crystal  space group  measured  method  electronic contribution to the dielectric constant from r2SCAN
LiZrIrSn  F-43m  -  r2SCAN  15.58
AlTeBr  Pbca  -  r2SCAN  4.76
silicon carbide  Pmn2_1  SiC (F-43m): electronic permittivity = 6.52  r2SCAN  6.55
Zn(OH)2·H2O  Cc  -  r2SCAN  2.52
Sc4TiO8  Cm  -  r2SCAN  4.19
chalcopyrite InGaP2  -  -  r2SCAN  9.54
calcium pyrovanadate  P-1  -  r2SCAN  3.78
aluminum nitride  P3m1  AlN (P63mc): electronic permittivity = 4.6  r2SCAN  4.23
sodium metavanadate  Cc  -  r2SCAN  5.14
hexagonal perovskite Ba5Nb4O15  -  -  r2SCAN  4.64
CaAl2CO2  P-3m1  -  r2SCAN  4.51
Al2TeSe4  I4/m  -  r2SCAN  7.98